First-principles data

GGA-PBEsol gives NaCl-type SnAs (at 3 GPa) (remark: without LO-TO splitting) a highest zone-center phonon of 113 cm-1. GGA-PBEsol predicts that Ni2C [Pnnm] has a volume of 9.2 Å³/atom. SevenNet-l3i5 (machine-learned potential) predicts that NaCO3 [R-3c] has a lowest optical phonon at the zone centre (negative if imaginary) of 90.95 cm⁻¹. LDA predicts that VTi2Si6 [C222] (remark: doubtful: it includes the strain energy of another functional's geometry) has a formation energy of -0.62 eV/atom. GGA-PBEsol predicts that Cu5YAs [P4/mmm] has a density of states within about 0.2 eV of the Fermi level of 0.425 states/eV per atom. GGA-PBEsol predicts that RhAgCs2Cl6 [P-3m1] (+2% biaxial strain in the (10-10) plane) has a lowest optical phonon at the zone centre (negative if imaginary) of 41.82 cm⁻¹, a mean electronic relative permittivity of 3.303 and a long-wavelength refractive index (mean over directions) of 1.817. As measured, PtS2 (P-3m1) has a volume of 18.26 Å³/atom (diffraction). rev-vdW-DF2 gives PtS2 [P6_3mc] a volume of 19.2 Å³/atom. GGA-PBEsol predicts that CdSb2 [I4_122] (+1.5% biaxial strain in the (110) plane, other dimensions held) has a lowest optical phonon at the zone centre (negative if imaginary) of 34.86 cm⁻¹. GGA-PBEsol gives AlCuPt2 [I4/mmm] a lowest optical phonon at the zone centre (negative if imaginary) of 95.38 cm⁻¹, a resistivity from phonons at 300 K (in the basal plane) of 5.230 μΩ cm, a resistivity from phonons at 300 K (along c) of 3.075 μΩ cm, an electron-phonon coupling constant λ of 0.169 and an electrons' mean free path at 300 K of 27.66 nm. r²SCAN gives Mo2Pb3Sb [Fmm2] (remark: without LO-TO splitting) a highest zone-center phonon of 194 cm-1. r²SCAN predicts that Bi2Au2Ba [P2_1/m] has a volume of 28.9 Å³/atom. r2SCAN+rVV10 gives NbTaBaO6 [Cm] (remark: doubtful) a hole mass (harmonic mean over directions) of 1.301 m_e. r²SCAN predicts that MgCaPH [R-3m] (+1% biaxial strain in the (11-20) plane) has a calculated smallest direct gap of 2.621 eV. r²SCAN gives ZnBa2F6 [P-3m1] (+1.5% uniaxial strain along [0001]) a volume of 14.6 Å³/atom. HSE gives Al4TiAg3 [P4/mmm] (on the lattice of Ag3CoAl4) a lowest optical phonon at the zone centre (negative if imaginary) of 64.44 cm⁻¹. WC predicts that CdAu2Sc [Fm-3m] (on the lattice of CeAu2Cd) has a density of states within about 0.2 eV of the Fermi level of 0.621 states/eV per atom and a mean Fermi velocity of 6.255 10⁵ m/s.